Computed values

Calculations on tin antimonide (No. 107) with r²SCAN yield an average volume per atom of 30 Å3/atom. Experimentally, SnSb (Fm-3m) has a volume of 28.79 Å³/atom (diffraction). Calculations on B<sub>2</sub>AsSb (No. 115) (+2.4% biaxial strain in the (001) plane) with GGA-PBE (remark: without LO-TO splitting) yield an ω<sub>max</sub>(Γ) of 628 cm⁻¹. Calculations on wurtzite aluminum arsenide (No. 186) with GGA-PBE (remark: doubtful) yield an effective mass of electrons of 0.19 m_0. Experimentally, AlAs (zinc blende, F-43m) has an electron mass of 0.71 m_e (density-of-states). Calculations on delta-AuSn (P63/mmc) with GGA-PBEsol yield an in-plane ρ<sub>0</sub> × λ (⊥ c) of 10.38 10⁻¹⁶ Ω m² and a product of resistivity and electron mean free path along the c direction of 12.24 10⁻¹⁶ Ω m². With SCAN, we obtain for Laves phase Bi<sub>2</sub>K (remark: doubtful) an average DOS within approximately ±0.2 eV of the Fermi level of 0.276 states/eV per atom. With PET-OMAD-S (machine-learned potential), we obtain for Heusler AlAu<sub>2</sub>Sc a G<sub>Hill</sub> of 25.80 GPa, a Young's modulus E in the Hill approximation of 72.16 GPa, an elastic stiffness c11 of 139.9 GPa, an elastic stiffness c12 of 107.7 GPa, an elastic stiffness c44 of 35.39 GPa and a Poisson's ratio (Voigt–Reuss–Hill average) of 0.399. With PBEsol on HSE06 bands + SOC, we obtain for antifluorite lithium sulfide (No. 225) an isotropically averaged electron mobility μ<sub>e</sub> at room temperature of 128.9 cm²/(V s), a mean electron mobility in the plane of strain at room temperature of 128.9 cm²/(V s) and a mobility of electrons along the normal to the strained plane at room temperature of 128.9 cm²/(V s). Calculations on yttrium nickel borocarbide (No. 139) (-3% biaxial strain in the (001) plane) with GGA-PBEsol yield a lattice parameter a of 3.397 angstrom, a lattice parameter c of 10.61 angstrom, a calculated density of 6.508 g/cm³, an average distance from each atom to its closest neighbor of 1.832 angstrom, a shortest C–neighbor distance in the first coordination shell of 1.493 angstrom and a first-shell C bond distance (max.) of 1.493 angstrom. Experiment gives unstrained YNi2B2C (I4/mmm) a = 3.527, c = 10.553 Å (100 K). Calculations on SnCuAg (No. 160) with PET-MAD-S 1.6 (machine-learned potential) yield a lowest zone-centre optic mode frequency (negative when imaginary) of 65.98 cm⁻¹. Calculations on AlInSb2 (P-4m2) with PBEsol0 yield a theoretical band-gap energy of 1.9 eV. Calculations on L12 Au3Ag (Pm-3m) with GGA-PBEsol yield an average volume per atom of 17 Å3/atom. With TPSS, we obtain for CsICl2 (R-3m) an effective mass of electrons of 1.08 m_0. With GGA-PBEsol, we obtain for beryllium carbide (No. 225) (-1.5% biaxial strain in the (001) plane) a strain energy per atom of 5.808 meV per atom and a mean in-plane stress σ<sub>∥</sub> (positive = tensile) of -9.462 GPa. With BLYP, we obtain for silver (No. 225) an elastic stiffness c44 of 25.00 GPa, a directionally averaged bare plasma frequency of 8.803 eV, a direction-averaged ρλ of 9.035 10⁻¹⁶ Ω m², a Poisson's ratio (Voigt–Reuss–Hill average) of 0.384, a polycrystalline longitudinal sound velocity of 3.139 km s⁻¹ and a transverse elastic wave velocity in the polycrystal of 1.364 km s⁻¹. In the lab, Ag (Fm-3m) shows a C44 of 45.5 GPa (single crystal, 298 K), a plasma energy of 9.2 eV (Drude fit with constant interband permittivity), a Poisson's ratio of 0.37 (fcc, annealed), a longitudinal speed of sound of 3704 m/s, or 3.704 km/s (293 K) and a transverse speed of sound of 1590 m/s (from measured elastic properties). With WC, we obtain for boron subphosphide (No. 166) (+2.4% biaxial strain in the (0001) plane) a theoretical direct band gap of 2.345 eV. Calculations on α-copper indium diselenide with PET-OMAD-S (machine-learned potential) (remark: without LO-TO splitting) yield an ω<sub>max</sub>(Γ) of 208 cm⁻¹. In experiments on it, the highest zone-centre phonon is 212 cm⁻¹ (unpolarised far-infrared reflectivity). With PBE+D4, we obtain for AlBN<sub>2</sub> (No. 156) (-1.5% uniaxial strain along [1-100]) a directional harmonic mean hole mass ⟨1/m<sub>h</sub>*⟩⁻¹ of 0.843 m_0, a strain energy per atom of 2.118 meV per atom and a uniaxial normal stress (compression negative) of -5.607 GPa. Calculations on ScLiS<sub>2</sub> (No. 166) (at 2 GPa) with MS2 yield an effective mass of electrons of 0.52 m_0. Calculations on rock-salt rubidium iodide (No. 225) (at 2 GPa) with GGA-PBEsol yield an effective mass of electrons of 0.30 m_0. As measured, RbI (Fm-3m) at ambient pressure has an electron mass of 0.72 m_e (polaron mass, cyclotron resonance). Calculations on B2 RuZr (No. 221) with AM05 yield an average volume per atom of 17 Å3/atom. In experiments on it, the volume is 17.16 Å³/atom (diffraction). Calculations on half-Heusler titanium nickel tin with MS2 yield a theoretical band-gap energy of 0.4 eV. Calculations on InGaN2 (P3m1) with PBEsol on HSE06 bands + SOC yield a 300 K ab-plane hole mobility μ<sub>h</sub> of 55.83 cm²/(V s), a hole mobility parallel to c at room temperature of 33.11 cm²/(V s), a μ<sub>h</sub> (strain-plane average, 300 K) of 55.83 cm²/(V s) and an out-of-plane hole mobility at room temperature (normal to the strain plane) of 33.11 cm²/(V s). With GGA-PBEsol, we obtain for wurtzite indium nitride (+1.2% biaxial strain in the (0001) plane) a lattice parameter a of 3.573 angstrom, a lattice parameter c of 5.648 angstrom, a calculated density of 6.850 g/cm³, an average distance from each atom to its closest neighbor of 2.165 angstrom, a shortest In–neighbor distance in the first coordination shell of 2.165 angstrom and a first-shell In bond distance (max.) of 2.167 angstrom. Measurements on unstrained InN (P63mc) find a density of 6.81 g/cm³ (298 K). Measurements on unstrained InN (hexagonal, P63mc) find a = 3.548 Å. With AM05, we obtain for KZnP (P-6m2) an effective mass of electrons of 0.14 m_0.